Computed values

PW91 gives BaSrScTaO6 (#129) (remark: doubtful: it includes the strain energy of another functional's geometry) an energy relative to the ordered F-43m structure of -4.053 meV atom⁻¹.
PBE+U gives LiMnAlF6 (#150) an a-axis length of 8.607 Å and a c of 4.772 Å.
LDA predicts that Fe3CoPtNi (#156) has an a-axis length of 3.962 Å, a c of 4.966 Å, a density of 11.81 g/cm3, a mean NN distance of 2.364 Å, a shortest Pt–X distance (X in the first shell) of 2.472 Å and a distance from Pt to its farthest first-shell neighbor of 2.737 Å.
PBEsol gives RuVO4 (#65) (+1.5% biaxial strain in the (001) plane) an a-axis length of 6.618 Å, a unit-cell parameter b of 6.720 Å, a c of 2.711 Å, a density of 5.949 g/cm3, a mean NN distance of 1.916 Å and a shortest V–X distance (X in the first shell) of 1.898 Å.
PBEsol predicts that ZnReS4 (#10) (on the lattice of CrReS4) has a mean NN distance of 2.218 Å and an average Zn-site bond length (6 nearest neighbors) of 2.376 Å.
r2SCAN gives B19 TiPd (Pmma) (+1.5% uniaxial strain along [010]) a N(E) within ~0.2 eV of E_F of 1.086 states/eV per atom, an avg. Fermi velocity v_F of 3.010 10⁵ m/s, an E(ε) − E(0) of 2.384 meV atom⁻¹ and a σ (uniaxial, tension positive) of 3.159 GPa.
HSE06@PBE predicts that CdZnW2O8 (#3) has a calculated electronic band gap of 4.71 eV.
MACE-MPA-0 (machine-learned potential) gives CdZn3Te4 (#156) a V/N of 31.5 A^3/atom.
PET-OMat-S (machine-learned potential) gives MnFePt6 (#123) (+1.6% biaxial strain in the (100) plane, other dimensions held) an E(ε) − E(0) of 9.846 meV atom⁻¹ and an average of the two in-plane principal stresses (tension taken as positive) of 6.463 GPa.
PBE predicts that Al2PAs (#160) has a hole effective mass (harmonic mean over directions) of 0.287 m_e.
RPBE predicts that Ge3Si7 (#8) (-0.8% uniaxial strain along [010]) has a hole effective mass (harmonic mean over directions) of 0.178 m_e.
PBE predicts that PbTaO3 (Pm-3m) (at 20 GPa) has a N(E) within ~0.2 eV of E_F of 0.402 states/eV per atom.
PET-OMAD-S (machine-learned potential) predicts that Cs2PbSnI6 (#83) (-2% biaxial strain in the (001) plane) has a V/N of 44.5 A^3/atom.
PBE gives Sn2GeSi (#25) (-1.5% uniaxial strain along [100]) a V/N of 28.5 A^3/atom.
WC gives PtPdTe2S2 (#10) (remark: doubtful: it includes the strain energy of another functional's geometry) an enthalpy of formation of -0.34 eV/atom.
PBE predicts that cristobalite-type BPO4 (I-4) (-1% biaxial strain in the (001) plane) has an ε_s of 5.0.
PBE gives ZnVO2S (#123) (remark: doubtful) a spin polarisation near the Fermi level of 56.39 %.
LDA predicts that Pb2HfTiO6 (#225) (+1% biaxial strain in the (001) plane) has a V/N of 12.8 A^3/atom.
r2SCAN+D3(BJ) predicts that alpha-plumbous oxide (#129) (-1.5% biaxial strain in the (001) plane, other dimensions held) has an E(ε) − E(0) of 4.822 meV atom⁻¹ and an average of the two in-plane principal stresses (tension taken as positive) of -2.507 GPa.
Experimentally, GaAl3N4 (alloy, P63mc) has a band gap of 5.2 eV (film, doped, 295 K, photoluminescence). SCAN predicts that GaAl3N4 (#215) (-3% biaxial strain in the (001) plane, other dimensions held) has a calculated direct band gap of 3.983 eV.
r2SCAN gives Sr3LaMn2O8 (#38) a magnetic moment per atom of 0.50 μB/atom.
r2SCAN+D3(BJ) gives AlB7N8 (#187) (at 2 GPa) an a-axis length of 2.597 Å, a c of 25.57 Å, a density of 2.387 g/cm3, a mean NN distance of 1.499 Å, a shortest Al–X distance (X in the first shell) of 1.499 Å and a distance from Al to its farthest first-shell neighbor of 1.499 Å.
WC predicts that Ru2PtNiSi4 (Pm) has a N(E) within ~0.2 eV of E_F of 0.273 states/eV per atom.
LDA gives MnTiO4 (#65) (remark: not the ground state) a V/N of 9.5 A^3/atom.